r2SCAN+rVV10 run on TlNbOBr4 (space group P4, No. 75) finished: V/N = 28.9 Å³ per atom
DFT-PBE run on Eu3O2(OH)2 (space group R-3m, No. 166) finished: V/N = 14.2 Å³ per atom
DFT-r2SCAN run on tetragonal double perovskite Sr2ZnWO6 finished: V/N = 12.5 Å³ per atom [measured: Sr2ZnWO6 (Fm-3m): volume 12.59 Å³/atom (diffraction)]
DFT-r2SCAN run on Rb2GaH3 (space group R3m) finished: V/N = 25.1 Å³ per atom